Computed values

Gallium replacing tin (site 1 of 2) in CuPd₁₂Sn₃ in P4/mmm (substitution level 1/6) was studied in r²SCAN, where its a-axis length equals 3.981 angstrom, its c equals 15.55 angstrom, its average distance from the impurity site to the 12 nearest atoms equals 2.786 angstrom and its change in average atomic volume equals -1.082 %.
Cd2Zn2SeTe3 in Pm was studied in r²SCAN, where its a-axis length equals 6.229 angstrom, its b equals 4.398 angstrom and its c equals 8.810 angstrom.
Lithium replacing gold in Au₃Co₂Hf₃ in P6̄2m (substitution level 1/9) was studied in r²SCAN, where its a-axis length equals 6.983 angstrom, its c equals 3.162 angstrom, its average distance from the impurity site to the 12 nearest atoms equals 2.951 angstrom and its change in average atomic volume equals -0.369 %.
Within r²SCAN, Mg₃P₂S₉Te₁₀Zn₁₈ in Cm (closely spaced impurity pair) is found to have an a-axis length of 18.12 angstrom, a b of 11.93 angstrom, a c of 10.11 angstrom and a minimum distance between the two phosphorus atoms of 3.873 angstrom.
Within PBEsol, Al₄NiPtRu₂ in P4/mmm is found to have an a-axis length of 4.250 angstrom, a c of 5.807 angstrom, a theoretical density of 8.928 g cm⁻³, a mean nearest-neighbour distance of 2.559 angstrom and an average distance d_avg from Ni to the 8 nearest atoms of 2.604 angstrom.
CdSnAsSb in R3m was studied in r²SCAN, where its a-axis length equals 4.477 angstrom and its c equals 21.90 angstrom.
Within PBEsol, AuLiS₂ in C2/m (remark: doubtful) is found to have an a-axis length of 7.716 angstrom.
N substituting for Si in Ra2Si in Fm-3m (1 in 8) was studied in r²SCAN, where its a-axis length equals 8.079 angstrom, its average distance from the impurity site to the 8 nearest atoms equals 3.344 angstrom and its change in average atomic volume equals -5.064 %.
Within r²SCAN, Magnéli phase O₉Ti₅ is found to have an a-axis length of 5.578 angstrom, a b of 7.113 angstrom and a c of 8.476 angstrom. As measured, it has a = 5.569 Å (X-ray diffraction, on the paper's own axes).
FePd₄ in I4/m was studied in PBEsol, where its a-axis length equals 6.066 angstrom, its c equals 3.835 angstrom, its theoretical density equals 11.33 g cm⁻³, its mean nearest-neighbour distance equals 2.694 angstrom and its shortest nearest-neighbor distance equals 2.692 angstrom.
BaS2 in C2/c was studied in PBEsol, where its a-axis length equals 9.103 angstrom, its b equals 4.697 angstrom, its c equals 8.965 angstrom, its theoretical density equals 3.948 g cm⁻³, its mean nearest-neighbour distance equals 2.445 angstrom and its ∠(a, c) of the conventional cell equals 117.9 °. Experiment gives it a = 9.299, b = 4.736, c = 8.993 Å (diffraction, on the paper's own axes) and a density of 3.84 g/cm³ (YbS2 type, single crystal, X-ray density, X-ray diffraction).
Within r²SCAN, BaBeHP in P3m1 is found to have an a-axis length of 4.022 angstrom and a c of 4.971 angstrom.
InNb₅ in P4/mmm was studied in r²SCAN, where its a-axis length equals 3.418 angstrom and its c equals 9.551 angstrom.
Within HSE06, arsenic replacing selenium in AgAlSe₄Sn in I4̄ (substitution level 1/20) is found to have an a-axis length of 6.014 angstrom, a c of 10.76 angstrom, an average distance from the impurity site to the 3 nearest atoms of 2.552 angstrom and a change in average atomic volume of 0.239 %.
BaIn₂Y in P4/mmm was studied in r²SCAN, where its a-axis length equals 3.982 angstrom and its c equals 8.071 angstrom.
Cobalt replacing nickel (site 4 of 5) in Ni₅PdPt₂ in R3m (5% Co substitution) was studied in PBEsol, where its a-axis length equals 2.633 angstrom, its c equals 49.54 angstrom, its average distance from the impurity site to the 12 nearest atoms equals 2.569 angstrom and its change in average atomic volume equals 0.059 %.
Te substituting for P (next to 3 Nb and 3 Ta) in TaNbMoP3 in P3m1 (1 in 12) was studied in r²SCAN, where its a-axis length equals 3.332 angstrom, its c equals 9.882 angstrom, its average distance from the impurity site to the 6 nearest atoms equals 2.681 angstrom and its change in average atomic volume equals 2.908 %.
Copper replacing cobalt (site 7 of 7) in Co₇IrRh₆ in P3m1 (4.76% Cu substitution) was studied in PBEsol, where its a-axis length equals 2.619 angstrom, its c equals 28.93 angstrom, its average distance from the impurity site to the 12 nearest atoms equals 2.570 angstrom and its change in average atomic volume equals 0.235 %.
AlLi₂Pt in F4̄3m was studied in r²SCAN, where its a-axis length equals 6.014 angstrom, its theoretical density equals 7.206 g cm⁻³, its mean nearest-neighbour distance equals 2.604 angstrom and its shortest nearest-neighbor distance equals 2.604 angstrom. Experiment gives it a = 5.996 Å (diffraction).
SrMnF6 in R-3m was studied in HSE06, where its a-axis length equals 7.176 angstrom, its c equals 6.816 angstrom, its theoretical density equals 4.204 g cm⁻³, its mean nearest-neighbour distance equals 1.913 angstrom and its shortest nearest-neighbor distance equals 1.798 angstrom. As measured, it has a = 7.02, c = 6.78 Å (BaGeF6 type, powder, X-ray diffraction) and a density of 4.43 g/cm³ (BaGeF6 type, powder, X-ray density).
Selenium replacing chlorine in Cl₆Fr₂Si in Fm3̄m (substitution level 1/24) was studied in r²SCAN, where its a-axis length equals 10.50 angstrom, its mean dopant–nearest-neighbour distance equals 2.361 angstrom and its change in average atomic volume equals 0.735 %.
Within PBEsol, cubic dititanium carbide is found to have an a-axis length of 8.549 angstrom. In experiments on Ti2C (Fd-3m), a = 8.6 Å (ordered carbon vacancies, 33 at.% C).
Niobium replacing tantalum (site 2 of 3) in Li₂N₅Ta₃ in C2/m (5.56% Nb substitution) was studied in r²SCAN, where its a-axis length equals 9.840 angstrom, its b equals 4.198 angstrom, its c equals 9.633 angstrom, its average distance from the impurity site to the 6 nearest atoms equals 2.200 angstrom and its change in average atomic volume equals 0.291 %.
Silicon replacing arsenic (site 5 of 6) in ordered In₀.₈₇₅Al₀.₁₂₅As in Pmm2 (12.5% Si substitution) was studied in r²SCAN, where its a-axis length equals 4.251 angstrom, its b equals 8.429 angstrom, its c equals 12.32 angstrom, its average distance from the impurity site to the 4 nearest atoms equals 2.617 angstrom and its change in average atomic volume equals -0.432 %.
Within r²SCAN, Ru substituting for Nb in Nb in Im-3m (1 in 32) is found to have an a-axis length of 3.294 angstrom, an average distance from the impurity site to the 8 nearest atoms of 2.794 angstrom and a change in average atomic volume of -0.900 %.
Within r²SCAN, Co₈Mo₈Ti₁₅V in F4̄3m is found to have an a-axis length of 12.16 angstrom.
Within r²SCAN, vanadium replacing gold in Au₃Cu in Pm3̄m (substitution level 1/24) is found to have an a-axis length of 4.006 angstrom, an average distance from the impurity site to the 12 nearest atoms of 2.797 angstrom and a change in average atomic volume of -0.436 %.
Within r²SCAN, tin replacing aluminum in ordered In₀.₈₇₅Al₀.₁₂₅As₀.₃₇₅Sb₀.₆₂₅ in P3m1 (substitution level 1/4) is found to have an a-axis length of 4.495 angstrom, a c of 29.43 angstrom, an average distance from the impurity site to the 4 nearest atoms of 2.798 angstrom and a change in average atomic volume of 0.818 %.
Within r²SCAN, Sb substituting for Ti in SrTiO3 in Imma (1 in 6) is found to have an a-axis length of 5.559 angstrom, a b of 7.833 angstrom, a c of 5.567 angstrom, an average distance from the impurity site to the 6 nearest atoms of 1.962 angstrom and a change in average atomic volume of 1.690 %.
Within r²SCAN, CaINSr in P6₃mc is found to have an a-axis length of 3.907 angstrom and a c of 15.03 angstrom.
Within r2SCAN+rVV10, phosphorus replacing selenium (next to 1 Ta and 2 W) in NbSe₈Ta₂W in Pmm2 (substitution level 1/16) is found to have an a-axis length of 3.409 angstrom, a b of 12.94 angstrom, a c of 5.937 angstrom, an average distance from the impurity site to the 3 nearest atoms of 2.410 angstrom and a change in average atomic volume of -0.568 %.
Within r²SCAN, cadmium replacing lutetium in C₂LiLuO₆ in R3̄ (substitution level 1/4) is found to have an a-axis length of 4.795 angstrom, a c of 15.65 angstrom, an average distance from the impurity site to the 6 nearest atoms of 2.287 angstrom and a change in average atomic volume of 0.095 %.